Calculated properties

laihunite (Fe3Si2O8) by r2SCAN+U → atomic volume 11.0 A^3/atom
delafossite YCuO2 (R-3m) by r2SCAN meta-GGA → atomic volume 15.3 A^3/atom
Zr12Zn12F (F-43m), no spin by r2SCAN meta-GGA → atomic volume 17.5 A^3/atom
Nb2Ru5Si3 (Cmc2_1) by r2SCAN meta-GGA → atomic volume 14.2 A^3/atom
LaNiC2 (Amm2) by r2SCAN meta-GGA → atomic volume 13.9 A^3/atom
MoPt5 (C2/m) by r2SCAN meta-GGA → atomic volume 15.2 A^3/atom
Sr4CdO5 (R-3m) by r2SCAN meta-GGA → atomic volume 16.2 A^3/atom
ZrVO4 (I4_1/a) by r2SCAN+U → atomic volume 10.7 A^3/atom
lacunar spinel GaMo4S8 (F-43m) by r2SCAN meta-GGA → atomic volume 18.0 A^3/atom; vs experiment: volume 17.77 Å³/atom (diffraction)
LiRh (P-6m2) by r2SCAN+rVV10 → atomic volume 13.0 A^3/atom
Er6Ag2In (Immm) by r2SCAN meta-GGA → atomic volume 26.8 A^3/atom
ZnNiC8O8N12H20Cl4 (P-1), no spin by HSE06+D3 → atomic volume 10.3 A^3/atom
SrY2O4 (Pnma) by HSEsol → atomic volume 14.2 A^3/atom; vs experiment: volume 14.58 Å³/atom (diffraction)
HfTi5N5 (Cm) by r2SCAN meta-GGA → atomic volume 10.7 A^3/atom
Y3SbO6 (R-3) by r2SCAN meta-GGA → atomic volume 15.2 A^3/atom
Ba2CaPt3O6 (Fmmm) by r2SCAN meta-GGA → atomic volume 16.1 A^3/atom
BaAg3Te3 (Immm) by r2SCAN+rVV10 → atomic volume 29.9 A^3/atom
rhombohedral Sb2Te3 (R-3m), no spin by r2SCAN meta-GGA → atomic volume 34.2 A^3/atom; vs experiment: Sb2Te3 (R-3m): volume 31.24 Å³/atom (diffraction)
Fe3Co3Sn2 (Pmmm) by r2SCAN meta-GGA → atomic volume 13.4 A^3/atom
Ti16AlSi31 (C2) by r2SCAN meta-GGA → atomic volume 14.0 A^3/atom
MgPtF6 (R-3) by r2SCAN meta-GGA → atomic volume 12.2 A^3/atom
AgInSiSe4 (I-4) by r2SCAN meta-GGA → atomic volume 26.1 A^3/atom
Sr12Si12CO36 (P1), no spin by r2SCAN meta-GGA → atomic volume 14.9 A^3/atom
Ta2Ni3Rh3 (Amm2) by r2SCAN meta-GGA → atomic volume 13.3 A^3/atom
Al26BP27 (F-43m) by B3LYP → atomic volume 20.6 A^3/atom
Bi7GeRu16O48 (P-31m) by r2SCAN meta-GGA → atomic volume 12.3 A^3/atom
Sc2MgHf (P4/mmm) by r2SCAN+rVV10 → atomic volume 23.2 A^3/atom
ErPtAs (P6_3/mmc) by r2SCAN meta-GGA → atomic volume 19.6 A^3/atom
Fe3Al3Ge2 (P-1) by r2SCAN meta-GGA → atomic volume 13.6 A^3/atom
CaLaNi2Ge2 (P-3m1) by r2SCAN meta-GGA → atomic volume 20.5 A^3/atom
Sc4ZrO (R-3m) by r2SCAN meta-GGA → atomic volume 19.8 A^3/atom
SrAl2O4 (P21) by HSE06 hybrid DFT → atomic volume 13.8 A^3/atom; vs experiment: volume 13.71 Å³/atom (diffraction)